{"formula": "SrY2B2O7", "sg": "#155", "xc": "SevenNet-0 (machine-learned potential)", "elastic constant C44 [GPa]": 7.13, "highest zone-centre vibration of the computed cell [cm⁻¹]": 1209, "Poisson's ratio (Hill average)": 0.403, "longitudinal speed of sound in a polycrystal [km/s]": 5.155, "transverse speed of sound in a polycrystal [km/s]": 2.077, "elastic Debye temperature [K]": 263.6}
{"formula": "Bi2Te3", "sg": "#166", "experiment": "band gap 0.13 eV (298 K)", "xc": "DFT-HSE06", "calculated band gap [eV]": 0.6}
{"formula": "MnFe3Ni4", "sg": "#139", "xc": "DFT-PBE", "density of states within about 0.4 eV of the Fermi level [states/eV per atom]": 0.973, "spin polarisation near the Fermi level [%]": -26.37, "largest spin moment on one atom [μB]": 3.008}
{"formula": "cubic perovskite NaSbO3", "experiment": "NaSbO3 (R-3): volume 12.92 Å³/atom (diffraction)", "xc": "DFT (LDA)", "volume [Å³ per atom]": 12}
{"formula": "MgFeClI2Br", "case": "2D form", "xc": "DFT-PBEsol", "remark": "doubtful", "energy of mixing from MgFeClBr3 and MgFeClI3 as such sheets [meV/atom]": -7.582}
{"formula": "OsPt4", "sg": "R-3m", "case": "neutral Os vacancy, 35-atom cell, Pt-rich", "xc": "MACE-MPA-0 (machine-learned potential)", "formation energy [eV]": 1.1}
{"formula": "ordered Ga0.75Al0.25N (11-20) surface", "sg": "#156", "case": "film thickness 6.3 Å", "experiment": "Ga0.75Al0.25N (alloy, P63mc): band gap 3.95 eV (film, 106 nm, 300 K, spectroscopic ellipsometry)", "xc": "PBE0@PBE", "calculated band gap [eV]": 4.0}
{"formula": "Lu (0001) surface", "sg": "#194", "case": "film thickness 16.1 Å", "experiment": "Lu (P63/mmc): work function 3.3 eV (experimental value quoted from Michaelson's 1977 compilation)", "xc": "DFT-PBEsol", "work function [eV]": 3.4}
{"formula": "Rb2AgInCl6 double perovskite", "sg": "#225", "xc": "PET-OMat-S (machine-learned potential)", "formation energy [eV per atom]": -1.5}
{"formula": "ordered TiGa0.5Al0.5 (110) surface", "sg": "#47", "case": "film thickness 9.3 Å", "xc": "DFT-PBE", "density of states within about 0.2 eV of the Fermi level [states/eV per atom]": 1.135}
{"formula": "TiSiC2 (11-20) surface", "sg": "#160", "case": "film thickness 4.8 Å", "xc": "DFT-PBE", "mean distance to the nearest neighbour [Å]": 1.885, "distance between the film's outermost nuclei [Å]": 3.350, "shortest distance between two atoms [Å]": 1.810}
{"formula": "Cu", "sg": "Fm-3m", "case": "(110) surface, 8.7 Å film", "xc": "SCAN", "density of states within about 0.2 eV of the Fermi level [states/eV per atom]": 0.268}